| compound | space group | case | theory | remark | theoretical energy gap [eV] | measured |
|---|---|---|---|---|---|---|
| trigonal BaScCoO₆ | No. 149 | on the lattice of BaScIrO6 | PBEsol | - | 0.00 | - |
| monoclinic Sc₂Ge₂Te₇ | No. 12 | - | HSEsol | - | 0.00 | - |
| orthorhombic C₅H₅Br₂N | No. 29 | at 1.5 GPa | GW (G₀W₀@r2SCAN) | - | 4.95 | - |
| cubic Sr₂AgSb | No. 225 | - | LMBJ | - | 0.29 | - |
| InP | P63/mmc | - | PBEsol | - | 0.00 | InP (phase not stated): band gap 1.35 eV (p-type layer) |
| Sn6Ge5C | P3m1 | - | HSE06 | - | 0.00 | - |
| C40 MoSi₂ | - | +1.6% biaxial strain in the (10-10) plane | BEEF-vdW | doubtful: the gap is so narrow that the bands may be crossed or inverted | 0.09 | - |
| Sc2TeSe | P4/mmm | - | HSE06 | - | 0.00 | - |
| trigonal BaTiSe₃ | No. 156 | - | PBE0 | - | 1.88 | BaTiSe3 (P31c): band gap 0.2 eV (lowest absorption edge in polarised infrared transmission) |
| hexagonal Li₄Pd₂GaAl | No. 187 | - | HSE06 | - | 0.00 | - |
| 1T-HfSe₂ | - | - | GW (G₀W₀@PBE) | - | 1.28 | band gap 1.13 eV (1T octahedral layered) |
| trigonal Hg₃Zn₃Se₄Te₂ | No. 156 | -3% uniaxial strain along [0001] | HSE06 | - | 0.63 | - |
| V5W3Pd4 | I4mm | I4mm order with 50% unlike pairs | HISS | - | 0.00 | - |
| CrVO4-type GaPO₄ | No. 63 | - | GW (G₀W₀@r2SCAN) | - | 6.27 | GaPO4 (P3121): band gap 7.1 eV |
| rhombohedral NiMoF₆ | No. 148 | -1.2% uniaxial strain along [0001] | M06-SX | - | 2.89 | - |
| cubic Li₄HF₃ | No. 221 | +1.5% uniaxial strain along [111], other dimensions held | HSE06 | - | 8.53 | - |
| BaMg2Si2O7 | C2/c | +4.5% biaxial strain in the (001) plane, other dimensions held | WC | - | 4.08 | - |
| rhombohedral Ca₂MnI₆ | No. 148 | - | PBEsol+U+SOC | - | 2.92 | - |
| NiTlTe | C2/m | - | HISS | - | 0.00 | - |
| rhombohedral KTiTe₂ | No. 160 | on the lattice of KZrTe2 | PBEsol | - | 0.00 | - |
| tetragonal CS₂ | No. 136 | - | rVV10 | - | 2.54 | - |
| monoclinic Ba₂Pd₂Ag | No. 15 | - | HSE12 | - | 0.00 | - |
| orthorhombic Li₂Al₂SeS₃ | No. 38 | P1 order with 50% unlike pairs | HSE06 | - | 1.77 | - |
| monoclinic TaMo₃SSe₇ | No. 6 | - | r2SCAN+D3(BJ) | - | 0.00 | - |